According to SevenNet-0 (machine-learned potential), a (11-20)-oriented InGaZnO4 surface (space group R3m) (thickness t = 6.6 Å) has a surface energy of 0.9 J m⁻².
According to GGA-PBE, a neutral As-site vacancy (site 3 of 3) in Ga2Al2PAs3 (space group P1) (cell size N_atoms = 32) has an average outward movement of the atoms coordinating the defect site of -0.176 Å and a max. displacement of host atoms of 0.695 Å.
At the SevenNet-0 (machine-learned potential) level, a (100)-oriented ε-Ti2N surface (space group P42/mnm) (thickness t = 9.9 Å) shows a surface energy of 2.5 J m⁻².
At the SevenNet-l3i5 (machine-learned potential) level, a (010)-oriented HfNbC2 surface (space group Pmmn) (thickness t = 4.6 Å) shows a surface energy of 1.8 J m⁻².
According to vdW-DF-C09, Heusler LiAg2In has an electronic DOS in a window of about ±0.4 eV centered on the Fermi energy of 0.283 states/eV per atom.
According to GGA-PBE, a neutral Si-site vacancy (site 3 of 4) in PtPd2NiSi4 (space group Pm) (cell size N_atoms = 32) has an average outward movement of the atoms coordinating the defect site of 0.038 Å and a max. displacement of host atoms of 0.110 Å.
According to WC, a (010)-oriented baddeleyite-type TaNO surface (thickness t = 7.6 Å) has an electron affinity χ of 2.5 eV.
According to GGA-PBEsol, a (110)-oriented PdNiGaAl surface (space group P4mm) (thickness t = 4.2 Å) has an electronic DOS in a window of about ±0.2 eV centered on the Fermi energy of 0.598 states/eV per atom.
At the RPBE level, a Cl atom occupying a B lattice site in MgBC (space group P-6m2) (8.33% Cl doping) shows an electronic DOS in a window of about ±0.4 eV centered on the Fermi energy of 0.147 states/eV per atom.
According to PET-MAD-S 1.6 (machine-learned potential), Ga2NP (space group P3m1) has an atomic volume of 16 Å³/atom.
According to MS2, Ru2Co4PtGe2Si2 (space group P3m1) (remark: doubtful: it includes the strain energy of another functional's geometry) has an alloy formation enthalpy from the P3m1 parent compounds Ru2Co5Ge2Si2 and Ru2Pt5Ge2Si2 of -29.90 meV/atom.
At the PBE+rVV10L level, a two-dimensional crystal of SnPtSe4 (space group C2/m) (1 layer thick) shows a theoretical band-gap energy of 0.8 eV.
At the r²SCAN level, a (111)-oriented AcH2 surface (space group Fm-3m) (thickness t = 10.1 Å) shows a theoretical band-gap energy of 0.0 eV.
At the DFT-LDA level, YScAlN3 (space group P3m1) (remark: doubtful: the gap is so narrow that the bands may be inverted) shows a direction-averaged hole mass mh (harmonic mean) of 0.421 mₑ.
At the MACE-MPA-0 (machine-learned potential) level, P substituting for Si (site 5 of 6) in MoSi3C4 (space group Cm) (1 in 12) shows a substitutional energy of 1.2 eV.
According to DFT-LDA, Mn3Fe (space group Pm-3m) has a theoretical band-gap energy of 0.0 eV.
According to PET-OMat-S (machine-learned potential), W5Mo2 (space group C2/m) has an atomic volume of 16 Å³/atom.
According to PET-OMat-S (machine-learned potential), CsMoFeP2 (space group I-4m2) (remark: without LO-TO splitting) has a highest Γ-point phonon frequency of 347 cm^-1.
Measurements on VO2 (P21/c) find a work function of 4.81 eV. According to DFT-LDA, the (100) surface of rutile VO2 (space group P42/mnm) (6.9 Å film) has a WF of 6.2 eV.
At the GGA-PBE level, a (100)-oriented Pb3CdTe4 surface (space group C2/m) (thickness t = 21.9 Å) shows an IP of 4.1 eV.
According to r²SCAN, a neutral K vacancy in KBi2 (space group Fd-3m) (24-atom cell) (remark: doubtful: the k-mesh, or the interpolation on it, may be too coarse) has an electronic DOS in a window of about ±0.4 eV centered on the Fermi energy of 0.265 states/eV per atom.
According to GGA-PBEsol, a (100)-oriented AlGaN2 surface (space group P-4m2) (thickness t = 14.1 Å) has an IP of 5.7 eV.
According to GGA-PBEsol, CaSiGe (space group R3m) has an electronic DOS in a window of about ±0.2 eV centered on the Fermi energy of 0.234 states/eV per atom, a mean Fermi speed of 4.255 10⁵ m/s, a Hill-averaged shear modulus GH of 44.62 GPa, a Young's modulus (Voigt–Reuss–Hill average) of 107.4 GPa, a C11 of 122.2 GPa and a C12 of 35.12 GPa.
According to GGA-PBE, a (11-20)-oriented InBP2 surface (space group R3m) (thickness t = 3.7 Å) has an IP of 5.4 eV.
In the lab, BaZnOS (Cmcm) shows a volume of 19.47 Å³/atom (240 K, diffraction). According to r2SCAN+D3(BJ), BaZnOS (space group Cmcm) has an atomic volume of 19 Å³/atom.
According to PET-MAD-S 1.6+D3(BJ) (machine-learned potential), AlGaB2N4 (space group Amm2) has a compression modulus of 278 GPa.
At the optB88-vdW level, a Ta atom occupying a Zr lattice site in ZrVN2 (space group P-3m1) (-4.5% biaxial strain in the (0001) plane (indexed on the ordered cell), 1 in 9) shows an electronic DOS in a window of about ±0.4 eV centered on the Fermi energy of 0.536 states/eV per atom.
According to GGA-PBEsol, Sr2TiSnO6 (space group P4/mmm) has an atomic volume of 13 Å³/atom.
According to rev-vdW-DF2, a Bi atom occupying a Ti lattice site in 1T-TiS2 (1 out of 9) has a substitutional energy of 5.1 eV.
According to r²SCAN, a neutral O interstitial in In2Ga4P3Sb3 (space group Pmm2) (24-atom cell, from the pure elements) has a formation energy E_f of -1.8 eV.
According to rev-vdW-DF2, neutral F in an interstitial position in 2H-MoTe2 (24-atom supercell at +2% equibiaxial strain parallel to (0001), Te-rich growth conditions) has a formation energy E_f of -0.8 eV.
According to GGA-PBE, TaTi3Si4 (space group Fmmm) has an electronic DOS in a window of about ±0.4 eV centered on the Fermi energy of 0.603 states/eV per atom and an alloy formation enthalpy from the Cmmm parent compounds TiSi and TaSi of 3.106 meV/atom.